When monoclinic ordered Ge0.5Si0.5O2 (space group Pc) is calculated with DFT (PBEsol), the a-axis lattice constant is 5.030 Å, the b lattice parameter is 5.110 Å and the c lattice constant is 8.635 Å.
When CdZnIn4O8 (space group I-4m2) is calculated with DFT (PBEsol), the a-axis lattice constant is 6.400 Å and the c lattice constant is 9.049 Å.
We ran DFT (PBE) on cubic PtHfSi (space group F-43m) and found that its a-axis lattice constant is 6.096 Å, its ρ is 11.78 g/cm³, its mean distance to the closest neighbouring atom is 2.640 Å and its min. internuclear distance is 2.640 Å.
We ran DFT (PBE) on monoclinic ordered AlP0.5Sb0.5 (space group Cm) and found that its a-axis lattice constant is 7.169 Å, its b lattice parameter is 4.139 Å, its c lattice constant is 7.207 Å, its ρ is 3.402 g/cm³, its mean distance to the closest neighbouring atom is 2.468 Å and its avg. distance from P to its 4 NNs is 2.462 Å.
As measured, Cu3TaS4 (P-43m) has a = 5.504 Å (powder). We ran DFT (PBE) on sulvanite-type copper tantalum sulfide (space group P-43m) and found that its a-axis lattice constant is 5.555 Å.
We ran DFT (PBE) on silicon-site gallium (site 1 of 2) in monoclinic PtCoGeSi (space group Pm) (12.5% Ga doping) and found that its a-axis lattice constant is 5.390 Å, its b lattice parameter is 3.508 Å, its c lattice constant is 6.112 Å, its average distance from the dopant site to its 8 nearest neighbors is 2.628 Å and its volume change per atom is 0.651 %.
When silicon-site aluminum (next to 1 Pd, 5 Pt and 2 Si) in monoclinic PdPt3GeSi3 (space group Pm) (on 1 of 12 sublattice sites) is calculated with DFT (PBEsol), the a-axis lattice constant is 5.600 Å, the b lattice parameter is 3.605 Å, the c lattice constant is 6.002 Å, the average distance from the dopant site to its 8 nearest neighbors is 2.653 Å and the volume change per atom is 0.133 %.
When aluminum-site germanium (next to 2 Ag, 6 Al and 4 Cu) in monoclinic Al2CuAg (space group P2/m) (12.5% Ge-doped, at a (001) biaxial strain of +2.4% (ordered structure's axes)) is calculated with DFT (PBE), the a-axis lattice constant is 4.741 Å, the b lattice parameter is 2.969 Å, the c lattice constant is 4.869 Å, the average distance from the dopant site to its 12 nearest neighbors is 2.860 Å and the volume change per atom is 0.548 %.
We ran DFT (PBEsol) on germanium-site phosphorus in antifluorite magnesium germanide (on 1 of 8 sublattice sites) and found that its a-axis lattice constant is 6.338 Å, its average distance from the dopant site to its 8 nearest neighbors is 2.777 Å and its volume change per atom is -1.081 %.
We ran DFT (PBEsol) on Mn substituting for Fe in KFe2As2 (space group I4/mmm) (1 in 10) and found that its a-axis lattice constant is 3.705 Å, its c lattice constant is 13.84 Å, its average distance from the dopant site to its 4 nearest neighbors is 2.368 Å and its volume change per atom is 0.643 %.
When tetragonal InSc2N3 (space group I4/mmm) is calculated with DFT (PBEsol), the a-axis lattice constant is 3.196 Å, the c lattice constant is 13.65 Å, the ρ is 5.876 g/cm³, the mean distance to the closest neighbouring atom is 2.213 Å and the min. internuclear distance is 2.190 Å.
When monoclinic SbSe26 (space group C2) is calculated with DFT (PBEsol), the a-axis lattice constant is 12.63 Å, the b lattice parameter is 12.35 Å and the c lattice constant is 8.643 Å.
We ran DFT (PBE) on cadmium-site aluminum in rhombohedral PbCdSeTe (space group R3m) (14.3% Al doping) and found that its a-axis lattice constant is 4.372 Å, its c lattice constant is 21.06 Å, its average distance from the dopant site to its 6 nearest neighbors is 2.769 Å and its volume change per atom is -0.705 %.
We ran DFT (PBEsol) on nickel-site cobalt (site 1 of 4) in tetragonal Ni9Fe2Mn (space group P4/mmm) (11.1% Co doping) and found that its a-axis lattice constant is 3.500 Å, its c lattice constant is 10.46 Å, its average distance from the dopant site to its 12 nearest neighbors is 2.469 Å and its volume change per atom is -0.081 %.
We ran DFT (PBE) on oxygen-site phosphorus (site 7 of 8) in monoclinic ordered Sn0.5Si0.5O2 (space group P21) (on 1 of 16 sublattice sites) and found that its a-axis lattice constant is 7.637 Å, its b lattice parameter is 7.561 Å, its c lattice constant is 7.630 Å, its average distance from the impurity site to its closest neighbour is 2.267 Å and its volume change per atom is 0.487 %.
We ran DFT (PBE) on barium-site hafnium in tetragonal ZnCuBaAs2 (space group I-4m2) (on 1 of 5 sublattice sites) and found that its a-axis lattice constant is 4.047 Å, its c lattice constant is 13.82 Å, its average distance from the dopant site to its 20 nearest neighbors is 3.784 Å and its volume change per atom is 2.108 %.
When monoclinic In4P2AsSb (space group Pm) is calculated with DFT (PBEsol), the a-axis lattice constant is 7.465 Å, the b lattice parameter is 4.301 Å, the c lattice constant is 7.482 Å, the ρ is 5.263 g/cm³, the mean distance to the closest neighbouring atom is 2.593 Å and the avg. distance from In to its 4 NNs is 2.642 Å.
We ran DFT (PBE) on In3AlO6 (space group R3) and found that its a-axis lattice constant is 5.392 Å and its c lattice constant is 14.26 Å.
When oxygen-site nitrogen (next to 1 Al) in hexagonal AlGaIn2O6 (space group P-6m2) (on 1 of 24 sublattice sites) is calculated with DFT-LDA, the a-axis lattice constant is 3.260 Å, the c lattice constant is 11.89 Å, the average distance from the impurity site to its closest neighbour is 1.894 Å and the volume change per atom is 0.432 %.
When orthorhombic ordered WS0.5Se1.5 (space group Pmc21) is calculated with r²SCAN+D3(BJ), the a-axis lattice constant is 3.266 Å, the b lattice parameter is 5.653 Å, the c lattice constant is 12.95 Å, the ρ is 8.845 g/cm³, the mean distance to the closest neighbouring atom is 2.467 Å and the average interlayer distance d is 6.475 Å.
When Li2CdPd (space group Fm-3m) is calculated with DFT (r2SCAN), the a-axis lattice constant is 6.202 Å.
When As substituting for Te (site 4 of 5) in Ge2BiSbTe5 (space group R3m) (20% As) is calculated with rev-vdW-DF2, the a-axis lattice constant is 4.159 Å, the c lattice constant is 53.04 Å, the average distance from the dopant site to its 3 nearest neighbors is 2.783 Å and the volume change per atom is -5.921 %.
When Ga2NAs (space group R3m) is calculated with DFT (PBEsol), the a-axis lattice constant is 3.573 Å and the c lattice constant is 18.06 Å.
When LuVO4 (I41/amd) is measured, a = 7.026, c = 6.231 Å (zircon) and the density is 6.23 g/cm³ (zircon type). When zircon-type LuVO4 (space group I41/amd) is calculated with DFT (r2SCAN), the a-axis lattice constant is 7.016 Å, the c lattice constant is 6.215 Å, the ρ is 6.294 g/cm³, the mean distance to the closest neighbouring atom is 1.795 Å and the min. internuclear distance is 1.705 Å.